DFT results

hexagonal LaIrZn in No. 187 by rev-vdW-DF2 -> volume 22.1 Å³ per atom
orthorhombic MoIrAl in No. 74 by MACE-MPA-0 (machine-learned potential) -> volume 14.8 Å³ per atom
tetragonal Sr2Cu2ZnO2Se2 in No. 139 by LDA -> volume 15.8 Å³ per atom
triclinic HfZrS2Se2 in No. 1 by PET-OMAD-S+D3(BJ) (machine-learned potential) -> volume 21.4 Å³ per atom
orthorhombic Ag2POF5 in No. 44 by r²SCAN -> volume 15.9 Å³ per atom
tetragonal ZrIn2Zn in No. 139 by r²SCAN -> volume 20.6 Å³ per atom
tetragonal CaCu2SiS4 in No. 121, +1.6% [100] uniaxial strain by SevenNet-l3i5 (machine-learned potential) -> volume 19.9 Å³ per atom
orthorhombic SrYAgSe3 in No. 63 by PET-MAD-S 1.6 (machine-learned potential) -> volume 25.9 Å³ per atom
Li2IrSb in F-43m by SevenNet-0 (machine-learned potential) -> volume 15.4 Å³ per atom
tetragonal Sc3Ni2Zn in No. 123 by MS-PBEl -> volume 16.9 Å³ per atom
rhombohedral YPdGa2 in No. 166 by MACE-MPA-0 (machine-learned potential) -> volume 19.8 Å³ per atom
tetragonal AgSn2 in No. 140 by HSE12 -> volume 23.8 Å³ per atom
tetragonal MgZnTe2 in No. 115, (2+2) SL by rMS-RPBEl -> volume 31.9 Å³ per atom
monoclinic tellurium(IV) oxide (TeO2) in No. 5, pressure: 3 GPa by r²SCAN -> volume 14.4 Å³ per atom [measured: TeO2 (P41212) at ambient pressure: volume = 14.70 Å³/atom (diffraction)]
monoclinic Ca3Ga2As4 in No. 15 by rev-vdW-DF2 -> volume 24.6 Å³ per atom
rhombohedral niobium subnitride (Nb2N) in No. 166, pressure: 8 GPa by HSE -> volume 13.0 Å³ per atom
LiY2C3O9F in P-6m2 by r²SCAN -> volume 10.4 Å³ per atom
tetragonal RhAg2 in No. 139 by r²SCAN+rVV10 -> volume 15.8 Å³ per atom
rhombohedral InGaP2 in No. 166 by HISS -> volume 22.7 Å³ per atom
monoclinic CuBi2VO6 in No. 12 by HSE (remark: doubtful: a missing or small moment may come from starting with too little spin, or none) -> volume 12.6 Å³ per atom
tetragonal BaCa3Se4 in No. 123 by LDA -> volume 27.3 Å³ per atom
Sb2Se2Te in R3m by SevenNet-l3i5+D3(BJ) (machine-learned potential) -> volume 27.7 Å³ per atom [measured: volume = 28.79 Å³/atom (diffraction)]
tetragonal Cd2OS in No. 122 by GGA-PBEsol -> volume 19.9 Å³ per atom
tetragonal Ag2RhCu in No. 99 by TPSS -> volume 14.9 Å³ per atom
orthorhombic Rb2MgO2 in No. 72 by SevenNet-0 (machine-learned potential) -> volume 19.9 Å³ per atom
rhombohedral Hf2GaGe3 in No. 166 by r²SCAN -> volume 17.8 Å³ per atom
cubic Mo6AlGe in No. 200 by mBEEF -> volume 14.8 Å³ per atom
hexagonal YNi3Au2 in No. 191 by r²SCAN -> volume 16.0 Å³ per atom
rhombohedral LaScP2 in No. 166 by PET-OMAD-S (machine-learned potential) -> volume 22.3 Å³ per atom
monoclinic Ta2SiGe in No. 10 by PET-OMAD-S (machine-learned potential) -> volume 16.0 Å³ per atom
cubic Ba2MgCrO6 in No. 225 by r²SCAN -> volume 12.5 Å³ per atom
tetragonal Fr2LiScBr2Cl4 in No. 139 by GGA-PBEsol -> volume 28.4 Å³ per atom